1. CsVP2S7 (C2): DFT (r2SCAN) largest local moment 1.70 μB, magnetic polarization J 0.00 T, energetic preference for ferromagnetism over the lowest-lying alternative ordering -3 meV per magnetic atom
2. Mn$_2$SiO$_4$ (Pmn2$_1$): DFT (r2SCAN) largest local moment 4.00 μB, magnetic polarization J 0.00 T, energetic preference for ferromagnetism over the lowest-lying alternative ordering -73.3 meV per magnetic atom [measured: Mn2SiO4 (tephroite, Pnma): ordered moment 4.33 μB (single crystal, for Mn, 20 K, M2 site, antiferromagnetic component, in applied magnetic field, polarized neutron diffraction)]
3. NiFe$_2$B (Pnma): DFT (r2SCAN) largest local moment 2.51 μB, magnetic polarization J 1.55 T, magnitude of the spin polarisation of the Fermi-level density of states 36 %, energetic preference for ferromagnetism over the lowest-lying alternative ordering 110 meV per magnetic atom
4. U2IrGa3 (Pmma): DFT (PBE) largest local moment 1.84 μB, magnetic polarization J 0.43 T, magnitude of the spin polarisation of the Fermi-level density of states 43 %, energetic preference for ferromagnetism over the lowest-lying alternative ordering 1 meV per magnetic atom
5. NaGd2IrS2 (P-3m1): DFT (r2SCAN) largest local moment 6.99 μB, magnetic polarization J 0.00 T, energetic preference for ferromagnetism over the lowest-lying alternative ordering -4 meV per magnetic atom
6. MnFeO$_4$H (Pm): r²SCAN+rVV10 largest local moment 3.82 μB, magnetic polarization J 0.39 T, energetic preference for ferromagnetism over the lowest-lying alternative ordering -80 meV per magnetic atom
7. IrLaBa$_2$O$_6$ (C2/m): hybrid DFT (HSE06) largest local moment 0.89 μB, magnetic polarization J 0.00 T, energetic preference for ferromagnetism over the lowest-lying alternative ordering -30 meV per magnetic atom
8. KFe4RuO8 (P-31m): r²SCAN+U largest local moment 3.58 μB, magnetic polarization J 0.07 T, energetic preference for ferromagnetism over the lowest-lying alternative ordering -235.9 meV per magnetic atom
9. RbMnO2 (P21/m): r²SCAN+U+rVV10 largest local moment 3.29 μB, magnetic polarization J 0.00 T, energetic preference for ferromagnetism over the lowest-lying alternative ordering -47 meV per magnetic atom
10. Ni$_3$Li$_5$O$_8$ (P2/m): DFT (r2SCAN) (remark: the magnetic order is undecided) largest local moment 1.45 μB, magnetic polarization J 0.09 T, magnitude of the spin polarisation of the Fermi-level density of states 11 %, energetic preference for ferromagnetism over the lowest-lying alternative ordering 0.0 meV per magnetic atom
11. Mn$_4$BaKP$_4$ (P4/mmm): DFT (r2SCAN) largest local moment 3.56 μB, magnetic polarization J 0.00 T, magnitude of the spin polarisation of the Fermi-level density of states 0.0 %, energetic preference for ferromagnetism over the lowest-lying alternative ordering -400.1 meV per magnetic atom
12. TlFe3(SO4)2(OH)6 (R-3m): DFT (r2SCAN) (remark: the magnetic order is undecided) largest local moment 3.95 μB, magnetic polarization J 0.21 T, energetic preference for ferromagnetism over the lowest-lying alternative ordering -97 meV per magnetic atom
13. MnLiPO$_4$ (Pna2$_1$): hybrid DFT (HSE06) largest local moment 4.13 μB, magnetic polarization J 0.00 T, energetic preference for ferromagnetism over the lowest-lying alternative ordering -3 meV per magnetic atom [measured: MnLiPO4 (olivine, Pnma): ordered moment 5.2 μB (for Mn, neutron diffraction)]
14. Mn$_2$CuF$_6$ (P321): DFT (r2SCAN) largest local moment 4.23 μB, magnetic polarization J 0.60 T, energetic preference for ferromagnetism over the lowest-lying alternative ordering -2.6 meV per magnetic atom
15. L21 AlVCo$_2$: DFT (PBE) largest local moment 0.93 μB, magnetic polarization J 0.49 T, magnitude of the spin polarisation of the Fermi-level density of states 95 %, energetic preference for ferromagnetism over the lowest-lying alternative ordering 75 meV per magnetic atom [measured: ordered moment 0.92 μB (for Co), saturation moment per atom 0.487 μB (Heusler)]
16. TaBeN$_2$ (P6$_3$mc): DFT (r2SCAN) largest local moment 0.22 μB, magnetic polarization J 0.23 T, magnitude of the spin polarisation of the Fermi-level density of states 83 %, energetic preference for ferromagnetism over the lowest-lying alternative ordering 0.0 meV per magnetic atom
17. Rb$_3$NiO$_6$ (C2/c): r²SCAN+U largest local moment 0.81 μB, magnetic polarization J 0.00 T, energetic preference for ferromagnetism over the lowest-lying alternative ordering -7 meV per magnetic atom
18. LaMnSnF (P4/nmm): r²SCAN+rVV10 largest local moment 4.05 μB, magnetic polarization J 0.00 T, magnitude of the spin polarisation of the Fermi-level density of states 0.0 %, energetic preference for ferromagnetism over the lowest-lying alternative ordering -220 meV per magnetic atom
19. Mn2NiCuAs2 (P-4m2): DFT (r2SCAN) largest local moment 3.97 μB, magnetic polarization J 1.12 T, magnitude of the spin polarisation of the Fermi-level density of states 100 %, energetic preference for ferromagnetism over the lowest-lying alternative ordering 110 meV per magnetic atom
20. ScZrF6 (Fm-3m): DFT (PBE) largest local moment 0.30 μB, magnetic polarization J 0.08 T, magnitude of the spin polarisation of the Fermi-level density of states 98 %, energetic preference for ferromagnetism over the lowest-lying alternative ordering 14 meV per magnetic atom
21. VCuKO$_4$ (I-4): DFT (r2SCAN) largest local moment 0.64 μB, magnetic polarization J 0.00 T, energetic preference for ferromagnetism over the lowest-lying alternative ordering -11 meV per magnetic atom
22. PdCoH$_2$ (R-3m): DFT (r2SCAN) largest local moment 1.43 μB, magnetic polarization J 0.00 T, magnitude of the spin polarisation of the Fermi-level density of states 0.0 %, energetic preference for ferromagnetism over the lowest-lying alternative ordering -50 meV per magnetic atom
23. PbPtMgGd (F-43m): r²SCAN+rVV10 largest local moment 7.13 μB, magnetic polarization J 0.00 T, magnitude of the spin polarisation of the Fermi-level density of states 0.0 %, energetic preference for ferromagnetism over the lowest-lying alternative ordering -24.7 meV per magnetic atom
24. Gd$_4$Si$_2$Bi (I-42d): DFT (r2SCAN) largest local moment 7.12 μB, magnetic polarization J 1.81 T, magnitude of the spin polarisation of the Fermi-level density of states 99 %, energetic preference for ferromagnetism over the lowest-lying alternative ordering 34 meV per magnetic atom